{"compound": "FeCo2Pd", "space_group": "P4mm", "method": "DFT-PBEsol", "DOS near EF (about ±0.2 eV) [states/eV per atom]": 0.874, "average band velocity magnitude at EF [10⁵ m/s]": 3.269, "spin polarization around the Fermi energy [%]": -63.53, "largest on-site spin moment [Bohr magnetons]": 2.819}
{"compound": "TlNaCl2", "space_group": "P4/mmm, #123", "method": "DFT-PBEsol", "density [g/cc]": 5.226, "average nearest-neighbor distance ⟨dNN⟩ [angstrom]": 3.088, "lattice parameter a [angstrom]": 3.584, "lattice parameter c [angstrom]": 7.377, "average distance from the Cl site to its 14 nearest neighbors [angstrom]": 3.344}
{"compound": "ZrSSe", "system": "sheet, on the lattice of SnSSe", "method": "vdW-DF2", "valence band maximum below the vacuum level [eV]": 6.4}
{"compound": "Sb2P2Se3Te3", "space_group": "Pm, #6", "method": "DFT (LDA)", "volume [Å3/atom]": 27}
{"compound": "InGa5P3As3", "space_group": "P3m1, #156", "system": "under an applied pressure of 1.5 GPa", "method": "DFT-r2SCAN", "direction-averaged hole mass mh (harmonic mean) [mₑ]": 0.194}
{"compound": "SnCdO2", "system": "freestanding sheet", "method": "DFT-PBE", "remark": "doubtful", "electron affinity (EA) [eV]": 3.5}
{"compound": "CaGeSn2O6", "space_group": "P4/mmm, #123", "method": "MACE-MPA-0 (machine-learned potential)", "remark": "without LO-TO splitting", "highest phonon wavenumber at q = 0 (without LO–TO splitting) [1/cm]": 798}
{"compound": "Ba2ZrSnO6", "space_group": "Fm-3m, #225", "method": "DFT-r2SCAN", "calculated Eg [eV]": 4.8, "measured": "BaZr0.5Sn0.5O3 (alloy, Pm-3m): band gap 4.2 eV (UV-vis diffuse reflectance at room temperature)"}
{"compound": "Pb2FeO3F", "space_group": "P4/nmm, #129", "method": "DFT-r2SCAN", "largest on-site spin moment [Bohr magnetons]": 3.990}
{"compound": "Cs2BrI", "space_group": "P4/mmm", "method": "PET-OMAD-S (machine-learned potential)", "C44 [GPa]": 2.44}
{"compound": "PtAg3", "space_group": "P2/m, #10", "method": "DFT-PBE", "density [g/cc]": 12.51, "average nearest-neighbor distance ⟨dNN⟩ [angstrom]": 2.808, "lattice parameter a [angstrom]": 2.814, "b-axis lattice constant [angstrom]": 4.786, "lattice parameter c [angstrom]": 5.127, "β (conventional cell) [degrees]": 94.39}
{"compound": "WVO4", "space_group": "Pmma, #51", "system": "moments aligned ferromagnetically", "method": "DFT-PBE", "remark": "doubtful", "largest on-site spin moment [Bohr magnetons]": 1.400}